Calculated properties

Li4AgF5 (C2/m), -1.5% biaxial strain in the (001) plane
functional: PBE
average volume per atom: 10.4 Å^3/atom

BaPbHf₂O₆ (P4/mmm)
functional: SCAN
average volume per atom: 14.1 Å^3/atom

NbAl2 (P6/mmm)
functional: revPBE
average volume per atom: 16.5 Å^3/atom

Sn₂CO₆ (C222)
functional: PBEsol
average volume per atom: 16.4 Å^3/atom

rock-salt CaO (Fm-3m), at 8 GPa
functional: PET-OMAD-S (machine-learned potential)
average volume per atom: 12.7 Å^3/atom
observed: CaO (Fm-3m) at ambient pressure: volume = 13.94 Å³/atom (298 K, diffraction)

fluorite MgF2 (Fm-3m)
functional: PW91
average volume per atom: 10.3 Å^3/atom
observed: MgF2 (P42/mnm): volume = 10.88 Å³/atom (diffraction)

SnSiO₄ (P2₁), +1.5% [001] uniaxial strain
functional: MACE-MPA-0 (machine-learned potential)
average volume per atom: 18.9 Å^3/atom

InGa₂As₃ (I-4m2), biaxially strained by +2.4% in the (001) plane
functional: PBEsol
average volume per atom: 25.0 Å^3/atom

CuAu-ordered AlGaN₂, biaxially strained by +1% in the (001) plane
functional: r²SCAN+D3(BJ)
average volume per atom: 10.9 Å^3/atom

PbCdSTe (R3m)
functional: PET-OMat-S (machine-learned potential)
average volume per atom: 27.7 Å^3/atom

Cu₆InAuS₄ (R-3), biaxially strained by -1% in the (10-10) plane
functional: PET-OMAD-S (machine-learned potential)
remark: doubtful: the cells may differ in a second way, such as a distortion that only some of them made, so their differences needn't come from the stated change
average volume per atom: 15.5 Å^3/atom

K2AgBi (Cmcm), -0.75% uniaxial strain along [100]
functional: PBE
average volume per atom: 36.8 Å^3/atom
observed: unstrained K2AgBi (C2221): volume = 35.01 Å³/atom (diffraction)